Calculated properties

With r2SCAN, we obtain for ZrNbSi in Pnma, #62 a modulus of elasticity in shear of 92.8 GPa, a modulus of elasticity of 233 GPa, a Poisson's ratio ν of 0.26, a density of 6.50 g/cm³, a K of 159 GPa and an elastic anisotropy index Aᵁ of 0.30.

With r2SCAN, we obtain for Y$_{2}$FeIrAl$_{4}$ in Amm2, #38 a modulus of elasticity in shear of 49.2 GPa, a modulus of elasticity of 126 GPa, a Poisson's ratio ν of 0.28, a density of 5.92 g/cm³, a K of 92.0 GPa and an elastic anisotropy index Aᵁ of 0.68.

Calculations on YMgCrS$_{4}$ in Imma, #74 with r2SCAN yield a modulus of elasticity in shear of 28.5 GPa, a modulus of elasticity of 75.5 GPa, a Poisson's ratio ν of 0.32, a density of 3.21 g/cm³, a K of 71.6 GPa and an elastic anisotropy index Aᵁ of 0.59.

With r2SCAN, we obtain for rubidium tetraperoxotantalate (Rb$_{3}$Ta(O$_{2}$)$_{4}$) in I-42m, #121 a modulus of elasticity in shear of 15.8 GPa, a modulus of elasticity of 41.1 GPa, a Poisson's ratio ν of 0.30, a density of 4.67 g/cm³, a K of 33.0 GPa and an elastic anisotropy index Aᵁ of 0.85.

Calculations on Cu$_{4}$Zn$_{3}$Al$_{2}$ in P-3m1, #164 with r2SCAN yield a modulus of elasticity in shear of 49.8 GPa, a modulus of elasticity of 133 GPa, a Poisson's ratio ν of 0.33, a density of 7.28 g/cm³, a K of 132 GPa and an elastic anisotropy index Aᵁ of 8.5.

With r2SCAN, we obtain for NaAlP2S6 in Fdd2 a modulus of elasticity in shear of 13.4 GPa, a modulus of elasticity of 33.6 GPa, a Poisson's ratio ν of 0.25, a density of 2.14 g/cm³, a K of 19.3 GPa and an elastic anisotropy index Aᵁ of 2.3.

With r2SCAN, we obtain for CaYZnIn in F-43m, #216 a modulus of elasticity in shear of 33.1 GPa, a modulus of elasticity of 81.5 GPa, a Poisson's ratio ν of 0.23, a density of 5.04 g/cm³, a K of 50.7 GPa and an elastic anisotropy index Aᵁ of 0.61.

With r2SCAN+U, we obtain for Ni$_{6}$O$_{7}$ in P-1, #2 a modulus of elasticity in shear of 92.6 GPa, a modulus of elasticity of 237 GPa, a Poisson's ratio ν of 0.28, a density of 6.22 g/cm³, a K of 175 GPa and an elastic anisotropy index Aᵁ of 0.11.

Calculations on LaCF in C2/m, #12 with r2SCAN yield a modulus of elasticity in shear of 41.8 GPa, a modulus of elasticity of 109 GPa, a Poisson's ratio ν of 0.30, a density of 5.67 g/cm³, a K of 89.0 GPa and an elastic anisotropy index Aᵁ of 0.19.

Calculations on C$_{12}$H$_{12}$CdCl$_{2}$N$_{2}$O$_{2}$ in P-1, #2 with r2SCAN+rVV10 yield a modulus of elasticity in shear of 12.9 GPa, a modulus of elasticity of 32.7 GPa, a Poisson's ratio ν of 0.27, a density of 2.24 g/cm³, a K of 21.4 GPa and an elastic anisotropy index Aᵁ of 2.6.

Calculations on Ta$_{4}$RhIr$_{3}$ in Pmmm, #47 with r2SCAN yield a modulus of elasticity in shear of 107 GPa, a modulus of elasticity of 285 GPa, a Poisson's ratio ν of 0.33, a density of 18.5 g/cm³, a K of 284 GPa and an elastic anisotropy index Aᵁ of 0.90.

With r2SCAN, we obtain for Y$_{8}$NSe$_{3}$S$_{3}$ in R-3m, #166 a modulus of elasticity in shear of 53.6 GPa, a modulus of elasticity of 133 GPa, a Poisson's ratio ν of 0.24, a density of 5.10 g/cm³, a K of 83.9 GPa and an elastic anisotropy index Aᵁ of 0.70.

With r2SCAN, we obtain for Ba$_{2}$Pd$_{3}$Au in R-3m, #166 a modulus of elasticity in shear of 25.1 GPa, a modulus of elasticity of 68.0 GPa, a Poisson's ratio ν of 0.36, a density of 9.84 g/cm³, a K of 78.0 GPa and an elastic anisotropy index Aᵁ of 0.46.

With r2SCAN, we obtain for Cu$_{6}$FeSnS$_{8}$ in F-43m, #216 a modulus of elasticity in shear of 24.0 GPa, a modulus of elasticity of 65.5 GPa, a Poisson's ratio ν of 0.37, a density of 4.57 g/cm³, a K of 82.7 GPa and an elastic anisotropy index Aᵁ of 0.90.

With r2SCAN, we obtain for LaMg$_{4}$Zn$_{2}$ in Cmmm, #65 a modulus of elasticity in shear of 18.1 GPa, a modulus of elasticity of 48.4 GPa, a Poisson's ratio ν of 0.33, a density of 3.83 g/cm³, a K of 47.8 GPa and an elastic anisotropy index Aᵁ of 9.7.

Calculations on Li3Nb6O11 in P-3m1 with r2SCAN yield a modulus of elasticity in shear of 65.9 GPa, a modulus of elasticity of 168 GPa, a Poisson's ratio ν of 0.27, a density of 5.38 g/cm³, a K of 119 GPa and an elastic anisotropy index Aᵁ of 0.62.

Calculations on potassium beryllium phosphate (KBePO$_{4}$) in Pna2$_{1}$, #33 with r2SCAN yield a modulus of elasticity in shear of 39.5 GPa, a modulus of elasticity of 97.7 GPa, a Poisson's ratio ν of 0.24, a density of 2.72 g/cm³, a K of 60.0 GPa and an elastic anisotropy index Aᵁ of 0.78.

Calculations on Ba$_{3}$CrNb$_{2}$O$_{9}$ in P-3m1, #164 with r2SCAN+U yield a modulus of elasticity in shear of 104 GPa, a modulus of elasticity of 260 GPa, a Poisson's ratio ν of 0.25, a density of 6.60 g/cm³, a K of 174 GPa and an elastic anisotropy index Aᵁ of 0.00.

With r2SCAN, we obtain for Sr$_{4}$Ta$_{2}$O$_{9}$ in P6$_{3}$/m, #176 a modulus of elasticity in shear of 44.5 GPa, a modulus of elasticity of 115 GPa, a Poisson's ratio ν of 0.30, a density of 6.04 g/cm³, a K of 91.6 GPa and an elastic anisotropy index Aᵁ of 0.17.

With r2SCAN, we obtain for Zr$_{3}$Ru$_{4}$Ga in R-3m, #166 a modulus of elasticity in shear of 86.7 GPa, a modulus of elasticity of 227 GPa, a Poisson's ratio ν of 0.31, a density of 9.50 g/cm³, a K of 200 GPa and an elastic anisotropy index Aᵁ of 0.11.

With r2SCAN, we obtain for Zr3NiRhIrAl3 in P-6 a modulus of elasticity in shear of 65.2 GPa, a modulus of elasticity of 172 GPa, a Poisson's ratio ν of 0.32, a density of 7.79 g/cm³, a K of 161 GPa and an elastic anisotropy index Aᵁ of 1.4.

With r2SCAN, we obtain for Ba4Sn3O10 in Cmce a modulus of elasticity in shear of 38.2 GPa, a modulus of elasticity of 100 GPa, a Poisson's ratio ν of 0.31, a density of 6.37 g/cm³, a K of 87.4 GPa and an elastic anisotropy index Aᵁ of 0.33.

With r2SCAN, we obtain for Y3Rh2AgIn3 in P-62m a modulus of elasticity in shear of 32.3 GPa, a modulus of elasticity of 86.9 GPa, a Poisson's ratio ν of 0.35, a density of 7.85 g/cm³, a K of 94.8 GPa and an elastic anisotropy index Aᵁ of 1.0.

Calculations on TlMo$_{2}$O$_{2}$Cl$_{7}$ in P-1, #2 with r2SCAN+U+rVV10 yield a modulus of elasticity in shear of 8.2 GPa, a modulus of elasticity of 21.4 GPa, a Poisson's ratio ν of 0.30, a density of 3.96 g/cm³, a K of 17.8 GPa and an elastic anisotropy index Aᵁ of 2.5.

Calculations on copper (Cu) with r2SCAN yield a modulus of elasticity in shear of 57.5 GPa, a modulus of elasticity of 154 GPa, a Poisson's ratio ν of 0.34, a density of 9.22 g/cm³, a K of 163 GPa and an elastic anisotropy index Aᵁ of 1.8. Experiment gives it a shear modulus of 46.4 GPa (fcc), a Young's modulus of 120 GPa (293 K, soft), a Poisson's ratio of 0.34 (fcc, 293 K), a density of 8.92 g/cm³ (fcc, 298 K) and a bulk modulus of 137.3 GPa (fcc, 300 K, resonant ultrasound spectroscopy).

Calculations on CuP2O6 in C2/c with r2SCAN yield a modulus of elasticity in shear of 13.4 GPa, a modulus of elasticity of 35.6 GPa, a Poisson's ratio ν of 0.32, a density of 2.84 g/cm³, a K of 32.1 GPa and an elastic anisotropy index Aᵁ of 51.

With r2SCAN, we obtain for Sm2Fe2O3Se2 in I4/mmm a modulus of elasticity in shear of 46.6 GPa, a modulus of elasticity of 120 GPa, a Poisson's ratio ν of 0.28, a density of 6.94 g/cm³, a K of 84.2 GPa and an elastic anisotropy index Aᵁ of 0.70.

With r2SCAN, we obtain for Na$_{5}$GeP$_{3}$ in P2$_{1}$/c, #14 a modulus of elasticity in shear of 18.3 GPa, a modulus of elasticity of 46.3 GPa, a Poisson's ratio ν of 0.26, a density of 2.42 g/cm³, a K of 32.5 GPa and an elastic anisotropy index Aᵁ of 0.38.

Calculations on FeRhCu2 in I-4m2 with r2SCAN yield a modulus of elasticity in shear of 69.4 GPa, a modulus of elasticity of 185 GPa, a Poisson's ratio ν of 0.34, a density of 9.59 g/cm³, a K of 188 GPa and an elastic anisotropy index Aᵁ of 1.5.

Calculations on Cr$_{3}$Sb(PO$_{4}$)$_{6}$ in P1, #1 with r2SCAN+U yield a modulus of elasticity in shear of 47.3 GPa, a modulus of elasticity of 114 GPa, a Poisson's ratio ν of 0.21, a density of 3.33 g/cm³, a K of 65.7 GPa and an elastic anisotropy index Aᵁ of 0.46.

Calculations on Sr$_{2}$LaGa$_{4}$ in Immm, #71 with r2SCAN yield a modulus of elasticity in shear of 29.4 GPa, a modulus of elasticity of 71.4 GPa, a Poisson's ratio ν of 0.22, a density of 5.04 g/cm³, a K of 41.3 GPa and an elastic anisotropy index Aᵁ of 0.63.

Calculations on YTiRu$_{2}$ in P4/mmm, #123 with r2SCAN yield a modulus of elasticity in shear of 67.1 GPa, a modulus of elasticity of 177 GPa, a Poisson's ratio ν of 0.32, a density of 8.35 g/cm³, a K of 162 GPa and an elastic anisotropy index Aᵁ of 0.60.